Computed values

r2SCAN meta-GGA run on NbSn2 (space group I4/mcm) finished: volume per atom = 22.5 A^3/atom; vs experiment: NbSn2 (Fddd): volume = 22.19 Å³/atom (diffraction)
r2SCAN meta-GGA run on CrNbB2 (space group Pm, monoclinic) finished: volume per atom = 9.9 A^3/atom
r2SCAN meta-GGA run on ordered Cd0.5Zn0.5Te (space group Pmc2_1, orthorhombic) finished: volume per atom = 31.8 A^3/atom
GFN1-xTB (tight binding) run on MoZrW2S8 (space group Pmm2, orthorhombic) (remark: doubtful: it relaxed to a cell whose proportions differ from the given one's by over 8%) finished: volume per atom = 18.2 A^3/atom
r2SCAN meta-GGA run on ordered Ba0.5Sr0.5Te (space group R3m, rhombohedral) finished: volume per atom = 40.9 A^3/atom
rVV10 run on NbSn2Te3SSe2 (space group Cm) finished: volume per atom = 29.6 A^3/atom
DFT-LDA run on Hg2SeS (space group Cm) finished: volume per atom = 26.4 A^3/atom
Stillinger-Weber (force field) run on Zn2HgCdS4 (space group I-4, tetragonal) finished: volume per atom = 22.3 A^3/atom
vdW-DF3-opt2 run on IrZrSb (space group P-42m, tetragonal) finished: volume per atom = 21.7 A^3/atom
PET-MAD-S 1.6 (machine-learned potential) run on Cu2Pt3Mo (space group P4/mmm, tetragonal) finished: volume per atom = 14.1 A^3/atom
DFT (PBEsol) run on AuCuSeS3 (space group P21/m) finished: volume per atom = 19.5 A^3/atom
vdW-DF3-opt2 run on Al4PN3 (space group Pm-3m) finished: volume per atom = 10.5 A^3/atom
SevenNet-0 (machine-learned potential) run on WMoMg2N4 (space group C2/m, monoclinic) finished: volume per atom = 9.9 A^3/atom
DFT (PBEsol) run on NaCoCa2N (space group P4/mmm, tetragonal) finished: volume per atom = 18.8 A^3/atom
r2SCAN meta-GGA run on Ag2Ni2CoRh (space group P1, triclinic) (remark: doubtful: it relaxed to a cell whose proportions differ from the given one's by over 8%) finished: volume per atom = 13.6 A^3/atom
MS-PBEl run on TaB (space group Fm-3m, cubic) finished: volume per atom = 12.0 A^3/atom; vs experiment: TaB (Cmcm): volume = 11.21 Å³/atom (diffraction)
SevenNet-0 (machine-learned potential) run on NbAlO4 (space group C2/c, monoclinic) finished: volume per atom = 9.8 A^3/atom
EAM (force field) run on Pd3W (space group Pmmn, orthorhombic) finished: volume per atom = 15.8 A^3/atom
DFT (PBEsol) run on HfWSi2C4 (space group P3m1) finished: volume per atom = 12.2 A^3/atom
DFT (PBEsol) run on SnAg2GeSi2P6 (space group P1, triclinic) finished: volume per atom = 20.7 A^3/atom
N12-SX run on Sn2CdPbTe2Se2 (space group Pmmm, orthorhombic) finished: volume per atom = 29.2 A^3/atom
r2SCAN meta-GGA run on CuAg (space group P2_1/m, monoclinic) finished: volume per atom = 14.5 A^3/atom
r2SCAN meta-GGA run on Sn2Pb2SeS3 (space group Cmmm, orthorhombic) finished: volume per atom = 26.3 A^3/atom
r2SCAN meta-GGA run on CrW3V4 (space group P4/mmm, tetragonal) finished: volume per atom = 13.9 A^3/atom
r2SCAN meta-GGA run on PdPtGe2 (space group Pmn2_1, orthorhombic) finished: volume per atom = 16.3 A^3/atom
DFT (PBEsol) run on C40 TaGe2 finished: volume per atom = 15.8 A^3/atom; vs experiment: volume = 15.79 Å³/atom (diffraction)
DFT (PBEsol) run on CdCo2Si (space group Cmmm, orthorhombic) (remark: doubtful: it relaxed to a cell whose proportions differ from the given one's by over 8%) finished: volume per atom = 12.2 A^3/atom
MACE-MPA-0 (machine-learned potential) run on NiMnCu4Ge2S8 (space group Amm2, orthorhombic) finished: volume per atom = 18.6 A^3/atom
r2SCAN+D3(BJ)-ATM run on ordered TaW4.5Mo0.5 (space group P-3m1, trigonal) finished: volume per atom = 16.1 A^3/atom
DFT (PBEsol) run on Ba2Au5As3 (space group P-4m2) finished: volume per atom = 23.5 A^3/atom
SevenNet-l3i5 (machine-learned potential) run on InSr3O (space group Pm-3m, cubic) finished: volume per atom = 28.9 A^3/atom
DFT (PBEsol) run on RuNb3Ta5 (space group Imm2, orthorhombic) finished: volume per atom = 17.0 A^3/atom